WC gives Na3OI (Pm-3m) a mean atomic volume of 20.5 A^3/atom.
PET-OMat-S (machine-learned potential) predicts that Ta5Cr (C2/m) (-1% uniaxial strain along [001]) has a mean atomic volume of 17.2 A^3/atom.
SevenNet-l3i5 (machine-learned potential) predicts that intermetallic NbWMo<sub>4</sub> (Cmmm, #65) has a mean atomic volume of 16.3 A^3/atom.
rVV10 predicts that L12 CrPd<sub>3</sub> (remark: not the ground state) has a mean atomic volume of 15.2 A^3/atom.
TM gives scandium indium sulfide (ScInS<sub>2</sub>) (R3m, #160) a mean atomic volume of 22.0 A^3/atom.
PET-OMAD-S (machine-learned potential) gives CaAl2La (Fm-3m) a mean atomic volume of 25.2 A^3/atom.
DFT (r2SCAN) gives intermetallic Zr<sub>5</sub>Ga (Cmmm, #65) a mean atomic volume of 21.5 A^3/atom.
PET-OMAD-S (machine-learned potential) predicts that GaB3As3P (P3m1) has a mean atomic volume of 15.0 A^3/atom.
optPBE-vdW gives Ga<sub>2</sub>AlP<sub>2</sub>As (P-3m1, #164) (at 1.5 GPa) a mean atomic volume of 17.8 A^3/atom.
r2SCAN+SOC predicts that intermetallic CuIr<sub>3</sub> (Cmmm, #65) has a mean atomic volume of 13.8 A^3/atom.
SevenNet-0 (machine-learned potential) gives tantalum oxide (Ta<sub>2</sub>O<sub>5</sub>) (C2/m, #12) (-2% biaxial strain in the (100) plane) (remark: doubtful: it relaxed to a cell whose proportions differ from the given one's by over 8%) a mean atomic volume of 18.3 A^3/atom. Measurements on unstrained Ta2O5 (Pmmm) find a volume of 12.73 Å³/atom (diffraction).
rVV10 predicts that strontium palladium telluride (SrPdTe) (F-43m, #216) has a mean atomic volume of 28.3 A^3/atom.
DFT (r2SCAN) predicts that PtCuGa4 (P4/mmm) has a mean atomic volume of 16.7 A^3/atom.
r2SCAN+rVV10 predicts that BN (Fmm2) (at 1.5 GPa) has a mean atomic volume of 8.6 A^3/atom. In the lab, BN (F-43m) at ambient pressure shows a volume of 5.91 Å³/atom (diffraction).
r2SCAN+D3(BJ)+SOC gives cadmium zirconium nitride (CdZr<sub>3</sub>N<sub>4</sub>) (I4/mmm, #139) a mean atomic volume of 12.2 A^3/atom.
DFT (LDA) gives silver gold aluminum oxide (AgAuAl<sub>2</sub>O<sub>4</sub>) (P-6m2, #187) (at 5 GPa) a mean atomic volume of 10.5 A^3/atom.
DFT (r2SCAN) gives intermetallic Ba<sub>2</sub>Au<sub>2</sub>Sn (Immm, #71) (+3% biaxial strain in the (100) plane) a mean atomic volume of 31.5 A^3/atom.
DFT-PBEsol gives TlHI<sub>2</sub> (I4/mcm, #140) a mean atomic volume of 31.5 A^3/atom.
HSE12s predicts that In<sub>3</sub>Ga<sub>4</sub>P<sub>4</sub>As<sub>3</sub> (R3m, #160) has a mean atomic volume of 23.7 A^3/atom.
PET-MAD-S 1.6+D3(BJ) (machine-learned potential) gives SiAsS (P-1, #2) (+1.2% uniaxial strain along [100]) a mean atomic volume of 23.2 A^3/atom.
r2SCAN+D3(BJ) predicts that intermetallic AgPd<sub>3</sub>Al<sub>3</sub> (Imm2, #44) has a mean atomic volume of 14.8 A^3/atom.
DFT-PBEsol predicts that ordered Cs<sub>0.2</sub>K<sub>0.8</sub>H (C2/m, #12) has a mean atomic volume of 23.8 A^3/atom.
r2SCAN+D3(BJ) gives Cd<sub>4</sub>SnGeO<sub>8</sub> (C2/m, #12) (+0.5% biaxial strain in the (010) plane) a mean atomic volume of 13.2 A^3/atom.
r2SCAN+SOC gives intermetallic LiZn<sub>2</sub>GaCd (I-4m2, #119) a mean atomic volume of 19.4 A^3/atom.
DFT-PBEsol gives intermetallic RuPt<sub>3</sub> (P4/mmm, #123) a mean atomic volume of 14.6 A^3/atom.
hybrid DFT (HSE06) predicts that barium cobalt germanide (BaCo<sub>2</sub>Ge<sub>2</sub>) (I4/mmm, #139) has a mean atomic volume of 19.3 A^3/atom.
DFT-PBEsol gives SrRhO<sub>6</sub>I (P312, #149) a mean atomic volume of 14.0 A^3/atom.
hybrid DFT (HSE06) predicts that ordered Hf<sub>1.5</sub>Ti<sub>0.5</sub>Ge (Fmm2, #42) has a mean atomic volume of 18.6 A^3/atom.
HSE03+SOC gives ordered Rb<sub>2</sub>S<sub>0.5</sub>Se<sub>0.5</sub> (P4/mmm, #123) (+1% biaxial strain in the (001) plane) a mean atomic volume of 42.1 A^3/atom.
DFT (r2SCAN) predicts that Ga<sub>2</sub>AlN<sub>2</sub>P (P3m1, #156) has a mean atomic volume of 13.8 A^3/atom.
PET-MAD-S 1.6 (machine-learned potential) predicts that beryllium lead sulfide (BePbS<sub>2</sub>) (Pmc2<sub>1</sub>, #26) has a mean atomic volume of 23.4 A^3/atom.
DFT (r2SCAN) gives MgCd2ZnSe4 (R3m) a mean atomic volume of 26.6 A^3/atom.